DFT results

GGA-PBE gives a 2D sheet of Re1 S4 W1 a density of states within about 0.2 eV of the Fermi level of 0.525 states/eV per atom.
LDA gives S1 Se3 Sn4 (P-1) (remark: doubtful: it includes the strain energy of another functional's geometry) an energy relative to the Pm order of -0.920 meV/atom.
GGA-PBE predicts that Al1 Ga2 Lu1 O6 (R3) (remark: without LO-TO splitting) has a highest zone-center phonon of 657 cm-1.
LDA predicts that Al4 S2 Se1 Te1 (P3m1) has a theoretical band gap of 0.36 eV.
GGA-PBEsol gives Ge6 S1 Te5 (P1) (+0.5% isotropic strain within the (001) plane) a lattice constant a of 4.213 Å, a lattice constant b of 7.169 Å, a lattice constant c of 10.78 Å, a density of 6.069 g/cm³, a mean distance to the nearest neighbour of 2.709 Å and a shortest distance from Ge to its first shell of neighbours of 2.505 Å.
PET-OMat-S (machine-learned potential) predicts that Li2VO3 (Cc) has a shear modulus (Hill average) of 79.45 GPa, a Young's modulus (Hill average) of 190.5 GPa, a Poisson's ratio (Hill average) of 0.199, a longitudinal speed of sound in a polycrystal of 7.722 km/s, a transverse speed of sound in a polycrystal of 4.734 km/s and an elastic Debye temperature of 753.4 K.
GGA-PBE predicts that Cs1 F6 Ti1 Tl1 (P3m1) has a volume of 20.7 Å³/atom.
GGA-PBEsol predicts that Cl3 Ge2 Mg2 N3 (R3) (+1.2% isotropic strain within the (10-10) plane) has a volume of 15.4 Å³/atom.
HSE06@PBE gives CsCdBr3 (P63/mmc) a theoretical smallest direct gap of 4.030 eV. In experiments on CsCdBr3 (P63/mmc), the optical gap is 4.1 eV (experimental value quoted from earlier work).
PBE+D3 gives Au2 Bi1 (P6_3/mmc) a density of states within about 0.2 eV of the Fermi level of 0.372 states/eV per atom.
r2SCAN+rVV10 predicts that SeS2 (C2) (-1% biaxial strain in the (010) plane) has a theoretical smallest direct gap of 2.197 eV.
RPBE gives a 2D sheet of CdO (cadmium(II) oxide) a mean in-plane Young's modulus of the sheet of 76.36 N/m.
HSEsol predicts that monoclinic nickel diphosphide (C2/c) (-1.6% isotropic strain within the (100) plane) (remark: doubtful: the k-points may have missed a band edge, or a crossing of bands) has a theoretical band gap of 1.22 eV. As measured, unstrained NiP2 (C2/c) has an optical gap of 0.73 eV (300 K, direct).
LDA predicts that GaSe (gallium(II) selenide) (I4/mcm) (-1.2% [110] uniaxial strain) has an energy relative to the unstrained cell of 0.709 meV/atom and a uniaxial stress, positive in tension of -0.775 GPa.
GGA-PBEsol predicts that Fe1 Mo1 Si2 (P2_1) has a density of states within about 0.2 eV of the Fermi level of 0.780 states/eV per atom, a spin polarisation near the Fermi level of 3.54 % and a largest spin moment on one atom of 0.268 μB.
LDA predicts that TiSiO4 (titanium orthosilicate) (Cmmm) has a lattice constant a of 6.194 Å, a lattice constant b of 6.242 Å, a lattice constant c of 2.770 Å, a density of 4.340 g/cm³, a mean distance to the nearest neighbour of 1.813 Å and a shortest distance from Si to its first shell of neighbours of 1.793 Å.
vdW-DF-cx predicts that SnGeSe4 (P2/m) has a theoretical band gap of 0.00 eV.
GGA-PBEsol gives Ga4 N3 P1 (P-43m) (-2% isotropic strain within the (111) plane) a lattice constant a of 4.696 Å, a density of 5.646 g/cm³, a mean distance to the nearest neighbour of 2.005 Å, a shortest distance from Ga to its first shell of neighbours of 1.973 Å, a longest distance from Ga to its first shell of neighbours of 2.208 Å and a strain normal to the (111) plane of 1.060 %.
GGA-PBEsol gives Ni1 Sb1 Y1 (F-43m) a volume of 20.5 Å³/atom. In the lab, it shows a volume of 20.96 Å³/atom (diffraction).
GGA-PBEsol gives cubic lanthanum aluminum oxide (Pm-3m) a shear modulus (Hill average) of 140.3 GPa, a Young's modulus (Hill average) of 343.8 GPa, an elastic constant C11 of 363.3 GPa, an elastic constant C12 of 131.6 GPa and an elastic constant C44 of 159.4 GPa.
GGA-PBE predicts that Na1 Nd1 S2 (R-3m) (-0.5% isotropic strain within the (0001) plane) (remark: without LO-TO splitting) has a highest zone-center phonon of 245 cm-1.
PBE+U gives Lu1 Na3 O8 V2 (P2_1/c) a magnetic moment of 0.00 μB/atom.
LDA predicts that C2 Ge1 Si5 (R3m) (+2% isotropic strain within the (0001) plane) has a density of states within about 0.2 eV of the Fermi level of 0.206 states/eV per atom.
PBE+U gives Fe3 Na4 O8 V1 (C2/m) a formation energy of -1.95 eV/atom.
GGA-PBE predicts that Fe1 Ni1 Pt1 Ta1 (P4mm) has a density of 14.39 g/cm³, a mean distance to the nearest neighbour of 2.614 Å, a lattice constant a of 2.770 Å, a lattice constant c of 7.381 Å and a mean distance from the Ta site to its 12 nearest neighbours of 2.770 Å.
GGA-PBE gives Ag2 Br1 F1 (R-3m) a lattice constant a of 4.025 Å, a lattice constant c of 16.66 Å, a density of 6.703 g/cm³ and a mean distance to the nearest neighbour of 2.642 Å.
vdW-DF2 predicts that IrO2 (P42/mnm) (at 8 GPa) has a theoretical band gap of 0.00 eV. Experimentally, IrO2 (rutile, P42/mnm) at ambient pressure has a band gap of 0 eV (metallic, no gap).
HSEsol predicts that Hf1 O6 Pb2 Zr1 (P4mm) has a theoretical band gap of 3.15 eV.
EAM (force field) predicts that Co9 Ta2 Ti1 (P4/mmm) (at 7.5 GPa) has a volume of 12.0 Å³/atom.
MACE-MPA-0 (machine-learned potential) gives Cd1 Mg2 O4 Zn1 (P4/mmm) an elastic constant C44 of 77.56 GPa.
r²SCAN gives Hf1 S8 Sn2 Zr1 (C2/m) a lattice constant a of 12.80 Å, a lattice constant b of 7.344 Å, a lattice constant c of 7.340 Å, a density of 4.461 g/cm³, a mean distance to the nearest neighbour of 2.552 Å and a β of the conventional cell of 124.5 °.
GGA-PBE gives RuNiCu2 (Pmm2) a density of states within about 0.2 eV of the Fermi level of 1.096 states/eV per atom, a mean Fermi velocity of 2.264 10⁵ m/s, a Drude plasma energy (mean over directions) of 4.168 eV and a resistivity times mean free path, ρλ (mean over directions) of 9.012 10⁻¹⁶ Ω m².